formula; symmetry; system; functional; remark; result; expt.
AlLuO3; No. 74; +1.5% shear strain between [100] and [010]; r²SCAN; -; "mean nearest-neighbour (NN) spacing 1.944 Å; shortest O nearest-neighbour distance 1.871 Å; maximum first-shell O–neighbour separation r_max 1.920 Å"; -
NbCa3CAs2; No. 187; -; PW91; doubtful: it includes the strain energy of another functional's geometry; formation energy from the elements -0.40 eV per atom; -
Sc2GaAl3N6; Cm; -1% uniaxial strain along [001]; PBEsol; -; volume per atom 11.7 Å3/atom; -
Sn4GeSi7; No. 6; -2% biaxial strain in the (001) plane; PBEsol; -; "maximum first-shell Ge–neighbour separation r_max 2.614 Å; lattice strain perpendicular to the (001) planes 0.929 %"; -
KSb2; No. 227; on the lattice of KBi2; r²SCAN; -; "mean nearest-neighbour (NN) spacing 3.568 Å; mean bond length between the Sb site and its 6 nearest neighbours 3.374 Å"; -
rutile NbO2; No. 136; -; r²SCAN; -; volume per atom 11.8 Å3/atom; NbO2 (I41/a): volume = 11.72 Å³/atom (diffraction)
SnC8Si; No. 1; -; PBEsol; -; density of states N(E) averaged over approximately EF ± 0.4 eV 0.074 states/eV per atom; -
Li2NbSe2; Fmm2; -; AM05; doubtful: it includes the strain energy of another functional's geometry; E − E(P-4m2 order, 67% unlike pairs) -81.97 meV per atom; -